According to PBE+D3, Mo2BC (space group Cmcm) has an a of 3.080 Å, a lattice constant b of 17.344 Å and a lattice parameter c of 3.045 Å. At the revPBE level, Ge1 In2 Li2 Se6 (space group Cc, #9) shows an a of 13.162 Å, a lattice constant b of 7.773 Å, a lattice parameter c of 13.072 Å and a crystallographic angle β of 109.50 deg. As measured, it has a = 12.723, b = 7.453, c = 12.67 Å (single crystal, 296 K, single-crystal diffraction, on the paper's own axes). According to revTPSS, Cs1 O8 Te3 Y1 (space group R-3, #148) has an a of 7.329 Å and a lattice parameter c of 29.170 Å. Experimentally, it has a = 7.377, c = 28.933 Å (298 K, diffraction). According to DFT (PBE), CdI2-type cobalt(II) bromide has an a of 3.764 Å and a lattice parameter c of 6.989 Å. When it is measured, a = 3.728 Å (CdI2 type). According to HSE06+D3, vanadyl molybdate (VMoO5) (space group P4/n, #85) (remark: D3 may have made this false) has an a of 6.539 Å and a lattice parameter c of 4.263 Å. Experimentally, it has a = 6.608, c = 4.265 Å. According to r²SCAN+rVV10, In4 P6 S18 (space group P2_1/c, #14) has an a of 6.854 Å, a lattice constant b of 10.537 Å, a lattice parameter c of 18.248 Å and a crystallographic angle β of 107.34 deg. At the BEEF-vdW level, half-Heusler HfPtSn shows an a of 6.402 Å. In experiments on it, a = 6.31 Å (diffraction). At the DFT-LDA level, H-phase Ti2AlN shows an a of 2.941 Å and a lattice parameter c of 13.411 Å. When it is measured, a = 2.989, c = 13.614 Å (211 MAX phase). According to optB88-vdW, Ge1 Li2 Pb1 S4 (space group I-42m, #121) has an a of 6.528 Å and a lattice parameter c of 7.924 Å. When Ge1 Li2 Pb1 S4 (I-42m) is measured, a = 6.522, c = 7.76 Å. At the BLYP level, α-tungsten carbide shows an a of 2.959 Å and a lattice parameter c of 2.872 Å. When WC (P-6m2) is measured, a = 2.9, c = 2.8 Å (hexagonal). According to r²SCAN+D3, C15 TaCo2 (space group Fd-3m) has an a of 6.724 Å. In experiments on it, a = 6.72 Å (MgCu2 type (C15)). According to vdW-DF-cx, potassium tetrasilicate wadeite has an a of 6.621 Å and a lattice parameter c of 9.586 Å. Measurements on K2Si4O9 (P63/m) find a = 6.612, c = 9.51 Å (high-pressure phase K2SiSi3O9). At the r²SCANh level, monoclinic lanthanum dititanate shows an a of 7.766 Å, a lattice constant b of 5.552 Å, a lattice parameter c of 13.052 Å and a crystallographic angle β of 98.57 deg. As measured, it has a = 7.809, b = 5.546, c = 13.014 Å (powder diffraction, on the paper's own axes). At the r²SCANh level, zirconium tetrachloride (ZrCl4) (space group P2/c, #13) shows an a of 6.512 Å, a lattice constant b of 7.617 Å, a lattice parameter c of 6.280 Å and a crystallographic angle β of 108.28 deg. Measurements on ZrCl4 (P2/c) find a = 6.361, b = 7.407, c = 6.256 Å (X-ray diffraction, on the paper's own axes). At the r2SCAN meta-GGA level, Ba3Zr2S7 (space group P42/mnm) shows an a of 7.125 Å and a lattice parameter c of 25.476 Å. Measurements on Ba3Zr2S7 (P42/mnm) find a = 7.079, c = 25.437 Å (n=2 Ruddlesden-Popper, with octahedral rotation, single crystal, single-crystal X-ray diffraction). According to vdW-DF3-opt2, rock-salt lanthanum monotelluride has an a of 6.434 Å. Experimentally, it has a = 6.409 Å (diffraction).